Calculated properties

| crystal | space group | case | theory | remark | result | experiment |
|---|---|---|---|---|---|---|
| monoclinic As$_{4}$MoNb | Cm | under uniaxial strain of +2.4% in the [010] direction | WC | - | density of states N(E) averaged over approximately E$_{F}$ ± 0.2 eV 0.494 states/eV per atom | - |
| monoclinic GeIn$_{2}$O$_{7}$Si | C2/m | C2/m configuration, 100% heteroatomic pairs | DFT-PBE | - | E − E(Cm ordering) 0.498 meV/atom | - |
| CdZnO2 | P3m1 | - | DFT (r2SCAN) | - | crystallographic density D$_{x}$ 6.205 g/cc; avg. NN distance r$_{NN}$ 2.044 Å; unit-cell edge length a 3.377 Å; c-axis lattice parameter 22.73 Å; ⟨d⟩ from the O site to its 4 NNs 2.095 Å | - |
| orthorhombic SnS (tin(II) sulfide) | Pnma | biaxially strained by -1.6% in the (010) plane | GW (G₀W₀@PBE) | - | theoretical bandgap energy 0.9 eV | unstrained SnS (Pnma): band gap 1.06 eV (single crystal, 300 K, indirect, XPS and IPES) |
| trigonal La$_{2}$O$_{3}$ (lanthanum(III) oxide) | P-3m1 | biaxially strained by -2.4% in the (10-10) plane | PET-MAD-S 1.6 (machine-learned potential) | - | atomic volume 16 Å³ per atom | unstrained La2O3 (Ia-3): volume 18.62 Å³/atom (diffraction) |
| rhombohedral Cu$_{5}$Ge$_{2}$ | R-3m | - | DFT-PBE | - | unit-cell edge length a 4.126 Å; c-axis lattice parameter 20.04 Å; crystallographic density D$_{x}$ 7.804 g/cc; avg. NN distance r$_{NN}$ 2.479 Å; shortest Ge–X distance (X in the first shell) 2.451 Å; maximum first-shell Ge–neighbour separation r$_{max}$ 2.920 Å | - |
| 2H-gallium(III) phosphide | - | - | PET-OMAD-S (machine-learned potential) | - | K$_{0}$ 77 GPa | GaP (F-43m): bulk modulus 89.8 GPa (adiabatic, ultrasonic) |
| monoclinic FeO$_{6}$RuSb$_{2}$ | C2/m | under 20 GPa | DFT (r2SCAN) | doubtful | max. atomic spin moment m$_{s}$ 2.090 μ_B | - |